hexagonal Ru5B2 [P63/mmc] by r2SCAN meta-GGA -> volume 11.6 Å³ per atom
rhombohedral ScHfPt6 [R-3m] by r2SCAN meta-GGA -> volume 16.0 Å³ per atom
SrGaO [C2/m] by r2SCAN meta-GGA -> volume 19.9 Å³ per atom
CrFeP [P-62m] by r2SCAN meta-GGA -> volume 11.5 Å³ per atom [experimental value: CrFeP (Pnma): volume = 11.55 Å³/atom (diffraction)]
E-phase TiNiSi by r2SCAN meta-GGA -> volume 13.0 Å³ per atom [experimental value: volume = 13.19 Å³/atom (diffraction)]
triclinic FeTa3N6 [P1] by r2SCAN meta-GGA -> volume 12.4 Å³ per atom
orthorhombic Tl2YTaO7 [Cmmm], no spin by r2SCAN meta-GGA -> volume 13.4 Å³ per atom
trigonal BiAl3O6 [P-31m] by r2SCAN+rVV10 -> volume 11.5 Å³ per atom